First-principles data

* Ti₂NbO₅ (titanium niobium oxide) (space group Cc): r2SCAN+U volumetric mass density 4.99 g/cm³, energy above the convex hull of competing phases 54 meV atom⁻¹
* Rb₃Sb₂Br₉ (space group P3̄m1): HSEsol mean atomic volume 36 A^3/atom [experiment: volume 37.89 Å³/atom (diffraction)]
* K₂Ba₂Fe₃Ru₅As₄P₄ (space group Cmm2): PBEsol formation energy per atom -0.6 eV atom⁻¹
* vanadium ditelluride (space group Pnnm): r2SCAN+rVV10 mean atomic volume 26 A^3/atom [experiment: VTe2 (C2/m): volume 24.47 Å³/atom (diffraction)]
* Cs5GeO3(NH)(NH2) (space group C2/m): r2SCAN formation energy per atom -1.0 eV atom⁻¹
* MgCdAs₈ (magnesium cadmium arsenide) (space group P1̄), (111) face: r2SCAN+rVV10 WF 5.1 eV
* BiGaO₃ (bismuth gallium oxide) (space group I4/m): HSE06 theoretical band gap 2.9 eV
* Pt₂TeO₆ (space group P31m): r2SCAN formation energy per atom -0.6 eV atom⁻¹